Computed values

According to PBEsol, a Lu substitutional on Y (site 2 of 2) in YGd3O6 (R-3, no. 148) (1 in every 4 substituted) has a lattice constant a of 9.633 Å, a lattice constant c of 11.34 Å, a mean dopant–neighbour distance over the 6 closest atoms of 2.226 Å and a change in cell volume per atom of -0.389 %.
At the r2SCAN level, a Sb substitutional on Mo in WC-type MoN (dopant: Sb, 25%) shows a lattice constant a of 2.947 Å, a lattice constant c of 2.953 Å, a mean dopant–neighbour distance over the 6 closest atoms of 2.352 Å and a change in cell volume per atom of 11.31 %.
According to r2SCAN, a Sb substitutional on Se (site 4 of 4) in Cd3SSe2 (P3m1, no. 156) (dopant: Sb, 25%) has a lattice constant a of 4.256 Å, a lattice constant c of 21.73 Å, a mean dopant–neighbour distance over the 4 closest atoms of 2.825 Å and a change in cell volume per atom of 2.397 %.
At the r2SCAN level, Al2CuSe4 (I-42m, no. 121) shows a lattice constant a of 5.296 Å, a lattice constant c of 11.66 Å, a calculated density of 4.401 g/cm3, an average nearest-neighbor distance of 2.401 Å and a shortest interatomic distance of 2.399 Å.
At the r2SCAN level, Cu3Ag7 (P4mm, no. 99) shows a lattice constant a of 2.869 Å, a lattice constant c of 18.87 Å, a calculated density of 10.11 g/cm3, an average nearest-neighbor distance of 2.713 Å and a shortest interatomic distance of 2.454 Å.
At the PBEsol level, LaNiO2 (P4/mmm) shows a lattice constant a of 3.883 Å and a lattice constant c of 3.355 Å. In experiments on LaNiO2 (P4/mmm), a = 3.958, c = 3.363 Å (infinite-layer tetragonal, 300 K, powder XRD).
According to r2SCAN, a Cl substitutional on Br (site 1 of 6) in GaRbBr6 (P1, no. 1) (dopant: Cl, 2.78%) has a lattice constant a of 6.382 Å, a unit cell dimension b of 6.839 Å, a lattice constant c of 7.436 Å, a mean nearest-neighbor distance dNN of the dopant site of 2.184 Å and a change in cell volume per atom of -0.362 %.
At the HSE06 level, a Ge substitutional on C (site 4 of 4) in TiSi6C7 (Imm2, no. 44) (dopant: Ge, 7.14%) shows a lattice constant a of 3.127 Å, a unit cell dimension b of 22.77 Å, a lattice constant c of 4.385 Å, a mean dopant–neighbour distance over the 4 closest atoms of 2.326 Å and a change in cell volume per atom of 4.618 %.
According to r2SCAN, Ga2Ni2Ca (I4/mmm, no. 139) has a lattice constant a of 4.098 Å, a lattice constant c of 9.784 Å, a calculated density of 6.003 g/cm3, an average nearest-neighbor distance of 2.522 Å and a shortest interatomic distance of 2.327 Å.
At the r2SCAN level, Mg4SrO5 (C2/m, no. 12) shows a lattice constant a of 10.12 Å, a unit cell dimension b of 3.056 Å, a lattice constant c of 8.071 Å, a calculated density of 3.911 g/cm3, an average nearest-neighbor distance of 2.104 Å and a β (conventional cell) of 115.7 deg.
At the r2SCAN level, a Sn substitutional on Ga (11-fold site) in Ga4Mg7 (P-6m2, no. 187) (1 in every 12 substituted) shows a lattice constant a of 8.937 Å, a lattice constant c of 3.231 Å, a mean dopant–neighbour distance over the 11 closest atoms of 3.018 Å and a change in cell volume per atom of 1.517 %.
At the r2SCAN level, IrRb2ClBr5 (I4mm, no. 107) shows a lattice constant a of 7.325 Å, a lattice constant c of 10.42 Å, a calculated density of 4.741 g/cm3, an average nearest-neighbor distance of 2.717 Å and a mean nearest-neighbour (NN) distance of rubidium for a coordination number of 12 of 3.673 Å.
At the r2SCAN level, CuFe2Sc5 (Fmmm, no. 69) shows a lattice constant a of 9.493 Å, a unit cell dimension b of 9.504 Å and a lattice constant c of 13.24 Å.
According to r2SCAN, an Ir substitutional on Co (site 1 of 3) in Al6Co5Ru (C2/m, no. 12) (1 in every 15 substituted) has a lattice constant a of 4.048 Å, a unit cell dimension b of 12.14 Å, a lattice constant c of 5.749 Å, a mean dopant–neighbour distance over the 8 closest atoms of 2.524 Å and a change in cell volume per atom of 1.187 %.
According to r2SCAN, a Cd substitutional on Ga (site 3 of 4) in AlGa4P2Sb3 (R3m, no. 160) (1 in every 16 substituted) has a lattice constant a of 4.156 Å, a lattice constant c of 51.31 Å, a mean dopant–neighbour distance over the 4 closest atoms of 2.632 Å and a change in cell volume per atom of 0.632 %.
According to r2SCAN, an Al substitutional on Ga in Ga4GeSb2Te (I-42m, no. 121) (1 in every 16 substituted) has a lattice constant a of 6.061 Å, a lattice constant c of 12.08 Å, a mean dopant–neighbour distance over the 4 closest atoms of 2.627 Å and a change in cell volume per atom of 0.127 %.
At the r2SCAN level, RuNbO4 (P-421m) shows a lattice constant a of 4.789 Å and a lattice constant c of 5.791 Å.
According to r2SCAN, Sn5Ni5NbZr4 (R3m, no. 160) has a lattice constant a of 4.300 Å and a lattice constant c of 52.71 Å.
According to r2SCAN, ScAg2CoF7 (Imma) (remark: not the ground state; doubtful: the run may have ended in a false, metastable or unconverged electronic or spin state) has a lattice constant a of 7.410 Å, a unit cell dimension b of 10.62 Å and a lattice constant c of 7.799 Å. Measurements on ScAg2CoF7 (Imma) find a = 7.497, b = 10.64, c = 7.789 Å (powder, on the paper's own axes).
According to r2SCAN, Te substituting for As in a sheet of GeAsSe (1 in 12) has a lattice constant a of 3.892 Å, a unit cell dimension b of 6.877 Å, a geometric thickness (center to center of the outermost atoms) of 3.478 Å, a mean dopant–neighbour distance over the 3 closest atoms of 2.702 Å and a per-atom area change ΔA/A0 of 0.277 %.
According to r2SCAN, an In substitutional on Al in AlCuY (P31m, no. 157) (1 in every 9 substituted) has a lattice constant a of 7.065 Å, a lattice constant c of 4.010 Å, a mean dopant–neighbour distance over the 12 closest atoms of 3.024 Å and a change in cell volume per atom of 1.134 %.
According to HSE06, LiNbO3-type SnMgO3 has a lattice constant a of 5.231 Å, a lattice constant c of 14.03 Å, a calculated density of 5.724 g/cm3, an average nearest-neighbor distance of 2.031 Å and a shortest interatomic distance of 2.030 Å.
According to r2SCAN, CaRh2GaSi (P4/nmm) has a lattice constant a of 4.136 Å and a lattice constant c of 10.00 Å.
According to r2SCAN, a Zn substitutional on Ag (site 6 of 7) in Sn3Ag7Pd5Sb (Pm, no. 6) (1 in every 14 substituted) has a lattice constant a of 5.875 Å, a unit cell dimension b of 4.683 Å, a lattice constant c of 10.21 Å, a mean dopant–neighbour distance over the 12 closest atoms of 2.878 Å and a change in cell volume per atom of -0.279 %.
According to r2SCAN, Sc substituting for Ti in NiAs-type TiSe (P63/mmc) (1 in 18) has a lattice constant a of 3.443 Å, a lattice constant c of 6.754 Å, a mean dopant–neighbour distance over the 6 closest atoms of 2.653 Å and a change in cell volume per atom of 1.080 %.
At the r2SCAN level, NiAs-type ScTe (P63/mmc, no. 194) shows a lattice constant a of 4.160 Å and a lattice constant c of 6.884 Å. As measured, it has a = 4.12, c = 6.748 Å (NiAs type).
At the r2SCAN level, an In substitutional on Mo (site 3 of 3) in CrMo7N8 (P3m1, no. 156) (1 in every 14 substituted) shows a lattice constant a of 5.785 Å, a lattice constant c of 5.580 Å, a mean dopant–neighbour distance over the 6 closest atoms of 2.264 Å and a change in cell volume per atom of 2.861 %.
According to r2SCAN, Si8CGe7 (Pm) has a lattice constant a of 6.625 Å, a unit cell dimension b of 3.827 Å, a lattice constant c of 12.67 Å and a β (conventional cell) of 99.99 deg.
At the r2SCAN level, Ca2Pt2Ge (Fdd2) shows a lattice constant a of 9.797 Å, a unit cell dimension b of 15.70 Å, a lattice constant c of 5.558 Å, a calculated density of 8.440 g/cm3, an average nearest-neighbor distance of 2.709 Å and a shortest interatomic distance of 2.497 Å.
At the r2SCAN level, O substituting for N (next to 4 Ga) in In3Ga2N5 (I-4m2) (1 in 25) shows a lattice constant a of 3.386 Å, a lattice constant c of 24.18 Å, a mean dopant–neighbour distance over the 4 closest atoms of 2.075 Å and a change in cell volume per atom of 0.508 %.
According to r2SCAN, a Cd substitutional on Hg (site 4 of 4) in Hg4STe3 (R3m, no. 160) (1 in every 16 substituted) has a lattice constant a of 4.546 Å, a lattice constant c of 44.42 Å, a mean dopant–neighbour distance over the 4 closest atoms of 2.747 Å and a change in cell volume per atom of -0.080 %.
At the r2SCAN level, TcTl2Cl6 (Fm-3m, no. 225) shows a lattice constant a of 9.737 Å.